Calculated properties

Within r²SCAN, O3-NaCoO2 (R-3m) is found to have a computed electronic band gap of 1.70 eV.
Within PBEsol, the (010) surface of TaAl (Cmmm, #65) (14.8 Å film) is found to have a work function of 4.16 eV.
FeCoPtNi (P4mm, #99) was studied in EAM (force field), where its mean atomic volume equals 11.8 Å³/atom.
The (100) surface of PdNiGe$_{2}$ (Pmn2$_{1}$, #31) (3.5 Å film) was studied in PBEsol, where its γ$_{surf}$ equals 1.30 J/m^2.
The (110) surface of L10 PdAu (10.0 Å film) was studied in r²SCAN, where its work function equals 5.33 eV.
Within PBEsol, the (100) surface of FeTeSe (Pmn2$_{1}$, #31) (7.4 Å film) (remark: doubtful: the k-mesh, or the interpolation on it, may be too coarse) is found to have a work function of 4.87 eV.
Within PBE, Sn3Sb2As (Immm) is found to have a mean atomic volume of 27.9 Å³/atom.
Within AM05, AlRu (R$\bar{3}$m, #166) is found to have a computed electronic band gap of 0.00 eV. Measurements on AlRu (Pm-3m) find a band gap of 0 eV (metallic, no gap).